Simulation summary

Task: estimate the rev-vdW-DF2 result for a two-dimensional (2D) nanosheet of Hf$_{2}$ZrTaSe$_{8}$ (Pm, No. 6) (1 layer thick) (remark: doubtful).
Answer: electron work function 5.24 eV

Q: What does r2SCAN give for a neutral As vacancy in Sc8SiAs3Te4 (R-3m) (32-atom cell)?
A: The near-Fermi-level density of states (DOS, window half-width ≈ 0.4 eV) is 0.450 states/eV per atom.

Task: estimate the r2SCAN result for GaF3 (R-3m) (remark: doubtful: two programs disagree under PBEsol).
Answer: B$_{0}$ 129 GPa
Measurements on GaF3 (R-3c) find a bulk modulus of 28 GPa (powder, angle-dispersive X-ray diffraction up to 10 GPa).

Q: What does HSE06 give for Hg substituting for In (6-fold site) in MgSnIn$_{4}$S$_{8}$ (R3m, No. 160) (1 out of 8) (remark: doubtful: it includes the strain energy of another functional's geometry)?
A: The energy of substitution is 1.16 eV.

Task: estimate the HSE06 result for the (001) surface of RuIr (Pmma) (4.7 Å film).
Answer: electron work function 5.40 eV

Q: What does PBEsol give for Y6Au4AlGa (I4/mmm)?
A: The theoretical band gap is 0.00 eV.

Task: estimate the r2SCAN result for Pd substituting for Al (site 1 of 2) in D022 NbAl$_{3}$ (I4/mmm, No. 139) (1 out of 27).
Answer: near-Fermi-level density of states (DOS, window half-width ≈ 0.4 eV) 0.316 states/eV per atom

Task: estimate the r2SCAN+rVV10 result for Ni substituting for Pd (next to 6 Pd and 8 Sc) in Sc$_{4}$RhPd$_{3}$ (P4/mmm, No. 123) (1 out of 12).
Answer: near-Fermi-level density of states (DOS, window half-width ≈ 0.4 eV) 0.605 states/eV per atom